First-principles data

## tetragonal GaP (gallium monophosphide) [P42/mnm], (100) surface, 13.3 Å film
DFT-r2SCAN results
γ_surf: 0.6 J/m²
experiment: GaP (F-43m): surface energy 2.6 J/m² (single crystal, (100) face, indentation bend fracture)

## monoclinic Zr3TiMoC5 [Cm], neutral vacant C site (site 5 of 5), 30-atom cell
HSEsol results
density of states N(E) averaged over approximately E_F ± 0.4 eV: 0.169 states/eV per atom

## Cu2CdI4 [Fmm2]
DFT-HSE06 results
hole effective mass (harmonic mean over directions): 0.609 m_e

## trigonal NiCuSb2 [P-3m1]
DFT-PBEsol results
volume per atom: 18 Å³ per atom
experiment: volume 18.26 Å³/atom (diffraction)

## orthorhombic WTiC2 [Pmm2]
OFR2 results
density of states N(E) averaged over approximately E_F ± 0.4 eV: 0.751 states/eV per atom

## tetragonal Ag2Cu2TiS4 [I-42m], P replacing S, 1 in 16
DFT-HSE06 results
calculated maximum bandgap in the neighbourhood of the Fermi energy: 1.590 eV
calculated occupied-unoccupied gap: 0.478 eV
net spin magnetization integrated over the cell: 1 Bohr magnetons
largest local spin magnetic moment μ_spin: 0.202 Bohr magnetons

## trigonal La2Pd6Sn [P-3m1]
TM results
density of states N(E) averaged over approximately E_F ± 0.2 eV: 0.584 states/eV per atom

## corundum-type diindium trioxide [R-3c], Be replacing In, 1 in 12
DFT-HSE06 results
calculated maximum bandgap in the neighbourhood of the Fermi energy: 1.903 eV
calculated occupied-unoccupied gap: 0.000 eV
net spin magnetization integrated over the cell: 1 Bohr magnetons
largest local spin magnetic moment μ_spin: 0.292 Bohr magnetons
experiment: undoped In2O3 (corundum type, R-3c): band gap 3.0 eV (approximate)

## triclinic CuI3 [P-1], neutral I on the Cu site, 32-atom cell, Cu-rich
DFT-r2SCAN results
E_f: 1.2 eV

## Sn3Ge2 [I-4m2], neutral Sn interstitial, 30-atom cell, Sn-rich
r²SCAN+D3(BJ) results
remark: doubtful: it includes the strain energy of another functional's geometry
E_f: 2.6 eV

## In3AlP3Sb [Pm], neutral Al-on-Sb antisite, 32-atom cell
r²SCAN+D4 results
remark: doubtful: the k-points may have missed a band edge, or a crossing of bands
calculated occupied-unoccupied gap: 0.194 eV

## trigonal TiPt2SSe5 [P3m1], Sb replacing S, 1 in 4
r²SCAN+D3(BJ) results
a-axis length: 3.666 Å
cell parameter along the c axis: 16.32 Å
average distance from the dopant site to its 3 nearest neighbors: 2.645 Å
ΔV_atom/V_atom: -0.640 %